DFT results

| crystal | symmetry | system | method | remark | result | experimental value |
|---|---|---|---|---|---|---|
| GaInS3 | R3c | (11-20) surface plane, 9.5 Å thin film | HSE06@PBE | - | ionization energy 7.17 eV | - |
| TiSiO4 | F-43m | - | PW91 | - | volume 21.0 Å³/atom | - |
| ilmenite-type lithium niobate | R-3 | (0001) surface plane, 18.9 Å thin film | DFT-PBEsol | - | electron affinity 2.76 eV | LiNbO3 (R3c): electron affinity 1.5 eV |
| PtRu | P-6m2 | neutral interstitial N, platinum-rich, 36 atoms/cell | DFT-r2SCAN | doubtful | defect formation energy 0.96 eV | - |
| Ge3Hf3N8 | R3 | neutral N self-interstitial, calculated in a cell of 28 atoms | DFT-PBEsol | - | largest shift of a host atom 0.458 Å | - |
| Ni3In2Sb2 | C2/m | - | PET-OMat-S (machine-learned potential) | - | lowest optical phonon at the zone centre (negative if imaginary) 84.70 cm⁻¹ | - |
| tetragonal rutile vanadium dioxide | - | Ta at the vanadium position, 1 out of 8 | DFT-PBEsol | doubtful | substitution energy -1.55 eV | - |
| silica | I-4 | (110) surface plane, 12.3 Å thin film | DFT-PBE | doubtful: it includes the strain energy of another functional's geometry | surface energy 1.70 J/m2 | SiO2 (phase not stated): mean surface energy 0.3 J/m² |
| GePt6Si7Ti2 | P1 | dopants on mutually distant sites | TPSS | - | density of states within about 0.4 eV of the Fermi level 0.491 states/eV per atom | - |
| Li4Mg3Bi | Im-3m | - | DFT-r2SCAN | - | elastic Debye temperature 308.7 K | - |
| S3SeSn2 | R-3m | - | PW91 | - | calculated band gap 0.75 eV | - |
| hexagonal lanthana | - | - | DFT-PBE | - | volume 16.6 Å³/atom | La2O3 (Ia-3): volume 18.62 Å³/atom (diffraction) |
| Al2AsGaP2 | Imm2 | neutral interstitial O, 30-atom supercell, referenced to the pure elements | MACE-MPA-0 (machine-learned potential) | - | defect formation energy -2.13 eV | - |
| AlAs2GaIn2P2 | C2 | - | PW91 | - | calculated band gap 0.81 eV | - |
| CuGaSSe | Cc | - | DFT-PBEsol | - | volume 20.1 Å³/atom | - |
| HfSi2Ti | P21/m | (010) surface plane, 3.7 Å thin film | PET-OMAD-S (machine-learned potential) | - | surface energy 2.10 J/m2 | - |
| B2FeNi | Pmc21 | (010) surface plane, 3.9 Å thin film | DFT-r2SCAN | doubtful | calculated band gap 0.00 eV | - |
| indium | R-3m | (10-10) surface plane, 9.3 Å thin film | DFT-PBE | - | density of states within about 0.2 eV of the Fermi level 0.466 states/eV per atom | - |
| Zr4NbN5 | C2/m | O substituting for N (next to 6 Zr), 10% O | WC | doubtful: the cells may differ in a second way, such as a distortion that only some of them made, so their differences needn't come from the stated change | density of states within about 0.4 eV of the Fermi level 0.311 states/eV per atom | - |
| TiAl2 | Cmmm | (010) surface, 6.0 Å film | DFT (LDA) | - | surface energy 1.95 J/m2 | - |
| AsGaInSb | R3m | (11-20) surface plane, 4.4 Å thin film | DFT-PBE | - | electron affinity 3.75 eV | - |
| Al3Ga2NP4 | Cm | - | SevenNet-0 (machine-learned potential) | - | bulk modulus 89 GPa | - |
| zinc-blende gallium antimonide | F-43m | Pb at the Ga position, 1 out of 27 | DFT-PBE | - | lattice constant a 6.250 Å; mean distance from the doped site to its 4 nearest neighbours 2.927 Å; change in volume per atom 1.557 % | - |
| ilmenite-type zinc metastannate | R-3 | (0001) surface plane, 9.5 Å thin film | MACE-MPA-0+D3(BJ) (machine-learned potential) | - | surface energy 0.82 J/m2 | - |
| MoN2Nb | P3m1 | Se at the N position (site 2 of 4), with 25% selenium | DFT-PBE | - | lattice constant a 2.977 Å; lattice constant c 12.50 Å; mean distance from the doped site to its 6 nearest neighbours 2.666 Å; change in volume per atom 14.82 % | - |
| C2NbTa | P4/mmm | (110) surface plane, 4.4 Å thin film | DFT-r2SCAN | doubtful: it includes the strain energy of another functional's geometry | surface energy 1.68 J/m2 | - |
| HfS4Sn | P-3m1 | Nb at the Hf position, 1 out of 4 | r2SCAN+D3(BJ) | - | lattice constant a 3.614 Å; lattice constant c 11.78 Å; mean distance from the doped site to its 6 nearest neighbours 2.504 Å; change in volume per atom -1.624 % | - |
| In4PbSn3 | I-42m | - | r2SCAN+rVV10 | - | density of states within about 0.4 eV of the Fermi level 0.523 states/eV per atom | - |
| CoNi4Si10 | C2/m | - | MACE-MPA-0 (machine-learned potential) | without LO-TO splitting | top optical phonon 343 cm-1 | - |
| Mo2O9W | Cmmm | - | PET-OMAD-S (machine-learned potential) | - | volume 15.0 Å³/atom | - |
| CPb3Si2 | I-4m2 | neutral Pb-on-Si antisite defect, calculated in a cell of 30 atoms | DFT-r2SCAN | - | mean outward shift of the defect site's first shell of neighbours 0.212 Å; largest shift of a host atom 0.292 Å | - |
| w-boron nitride | P63mc | (11-20) surface plane, 5.1 Å thin film | DFT-PBE | - | ionization energy 6.56 eV | - |